DFT (r2SCAN) predicts that chalcopyrite BeCN2 in I-42d has an E_form of -0.5 eV per atom.

Our DFT code (PBE) gives the Ag–ZnS–Si(110) junction with 3 atomic planes of ZnS a Schottky barrier height for electrons of 1.00 eV, a common logarithm of the midgap density of states (DOS) of 12.97 per eV and cm² and a work of separation W_sep of 0.855 J/m2.

DFT-LDA gives BrGaSe3Zn2 in P1 a net magnetic moment μ of 0.0 μ_B/atom.

r²SCAN+rVV10 gives AgCs2F6Sb in R3m a net magnetic moment μ of 0.0 μ_B/atom.

r²SCAN+rVV10 predicts that BaKPtRa in P3m1 has a modulus of volume elasticity of 10 GPa, a shear elastic modulus of 4 GPa and an E-modulus of 12 GPa.

VASP (PBE, half hole) gives the oxygen-bridged dimer NC–Si(NH)–O–Si–Cl on a surface strained by −1% a core-level shift (CLS) of N 1s of -0.70 eV and a shift in 2p binding energy of the Si atom on the right of 1.65 eV.

DFT (PBE) predicts that the (101) surface plane of AuCa3 in Pnma has a surface energy of 0.6 J/m2.

DFT (r2SCAN) predicts that LaNiSb in P63/mmc has an average volume per atom of 24 Å3/atom.

BEEF-vdW gives Ba3Pd8 in R3m a mass density of 8.24 g/cc and a DOS at the Fermi level of 0.82 per eV per atom.

VASP (PBEsol with hybrid band edges) gives Nb-doped WS2 (10^19.5 cm⁻³) grown at 700 °C with an anion share of 0.7 a log10 of the free hole concentration p in cm⁻³ of 18.28 and a supersaturation in energy terms of -0.344 eV.

DFT (r2SCAN) gives GeNbPt in Pnma an E_form of -0.6 eV per atom.

VASP (mBJ) predicts that a 0.95 µm, 1×10¹⁵ cm⁻³ doped AlSb layer (remark: an upper limit) has a log10 of the tunneling current at the breakdown voltage of -20 A/cm².

HSE06, with the vacuum from r²SCAN+rVV10 gives the (0001) surface plane of AuS2Y in P63/mmc an E_vac − E_VBM (HSE06) of 6.16 eV and an electron affinity (EA) from the HSE06 hybrid functional of 3.57 eV.

Our DFT code (PBEsol) predicts that Si: the Si(001) surface with 1 C, 2 O and 3 H added, structure ce36dc has an energy referenced to the starting point of 0.61 eV.

DFT (r2SCAN) gives rock-salt HPd a net magnetic moment μ of 0.0 μ_B/atom.

DFT (r2SCAN) gives the (100) surface plane of PTi in Fm-3m a surface energy of 0.7 J/m2.

PBE bands matched to HSE06, with golden-rule ionisation and PBE phonon scattering in an energy-diffusion equation predicts that a 0.85 µm, 1×10¹⁵ cm⁻³ doped In2AsP layer has an electric field at αp = 10⁴ cm⁻¹ of 0.327 MV/cm.

a search for surface states (r²SCAN) predicts that Te3Y2 in C2/m has a calculated part of the energy gap Eg taken up by surface states of 0.00 eV, a calculated in-gap extent of occupied surface states above the bulk VBM of 0.00 eV and a calculated in-gap extent of unoccupied surface states below the bulk CBM of 0.00 eV.

HSE (33% exact exchange) defect energies in mass action gives Na-doped SnSe (10^19 cm⁻³) grown at 400 °C with an anion share of 1 (remark: in holes, at the solubility limit) a log10 of the maximum achievable doping in cm⁻³ of 19.25.

DFT (r2SCAN) predicts that Ca2Ge4Mg4Nd in C2/m has a mass density of 4.10 g/cc, an E_compound − E_competing phases of 32 meV atom⁻¹ and a DOS at the Fermi level of 0.07 per eV per atom.

DFT (r2SCAN) gives BaN2O2Si2 in Cmc21 an average volume per atom of 13 Å3/atom. In experiments on BaN2O2Si2 (Pbcn), the volume is 13.27 Å³/atom (diffraction).

hybrid DFT (HSE06) predicts that CuN2P in R-3m has a calculated Eg of 1.6 eV.

DFT (r2SCAN) gives ThCr2Si2-type As2BaRh2 an average volume per atom of 21 Å3/atom.

optB86b-vdW gives BiBr6Sb in R3 a net magnetic moment μ of 0.0 μ_B/atom.

DFT (r2SCAN) predicts that AsFe3P2 in P21/c has an average volume per atom of 12 Å3/atom.

DFT (r2SCAN) gives KBICl3 in P21 a mass density of 2.61 g/cc, an E_compound − E_competing phases of 16 meV atom⁻¹ and an E_coh of 3.33 eV per atom.

VASP (PBEsol with hybrid band edges) gives GaAs with 40% AlAs, doped with 10^19 cm⁻³ Mg, grown at 650 °C with anion share 0.3 (remark: in holes, at the solubility limit) a log10 of the maximum achievable doping in cm⁻³ of 17.52.

PET-MAD corrected by r²SCAN+rVV10, by classical dynamics gives F6PbSnSr in Aem2 (remark: the mean slope of a curved Arrhenius plot) an Arrhenius barrier E_act for F diffusion in the ideal crystal, by MD with a DFT-corrected force field of 0.41 eV.

VASP (PBE+U) gives Ga30In6N36:Cd a capture barrier for holes of 0.0293 eV and a log₁₀ Cp of -4.89 cm³/s.

hybrid DFT (HSE06) predicts that Cs6LaSc(AsO4)4 in Pm has a calculated direct band gap of 5.67 eV.

Our DFT code (PBEsol) predicts that HfO2: polar orthorhombic HfO2 with 1 C, 1 Ti and 1 H added, and 1 Hf removed, in charge state +1, structure 13159e has an energy referenced to the starting point of -1.80 eV.

r²SCAN ΔSCF with a full core hole gives the HO–Si–CH2–Si(NH)–NH2 dimer configuration (strain = −1%) a core-level shift (CLS) of O 1s of -0.67 eV, a core-level shift (CLS) of N 1s of 0.44 eV, a ΔEB(Si 2p) of the left atom of 1.19 eV and a shift in 2p binding energy of the Si atom on the right of 1.31 eV.